DFT results

Ti₄RuPd (No. 123) | PET-MAD-S 1.6 (machine-learned potential) | cell volume per atom 15.7 A^3/atom
RbHgBiBr₆ (No. 149) | MACE-MPA-0 (machine-learned potential) | formation energy from the elements -1.07 eV per atom
CGeSi₄ (No. 8) | PET-OMat-S (machine-learned potential) | Debye temperature from elastic constants 601.4 K
CdBeZn2S4 (P3m1) | PBEsol+D3(BJ) | computed E_g (direct) 1.835 eV
C₂F₆O₃ (No. 2) | rVV10 | cell volume per atom 12.1 A^3/atom [lab value: volume 12.73 Å³/atom (diffraction)]
Hf₂Zr₂CN₃ (No. 47) | GGA-PBEsol | Debye temperature from elastic constants 594.3 K
Li3Mg2BiO6 (C2/m) | GGA-PBEsol (remark: doubtful) | hole conductivity effective mass (directional harmonic mean) 1.599 m_e
TiAu5 (P-62m) | HISS | computed band gap 0.00 eV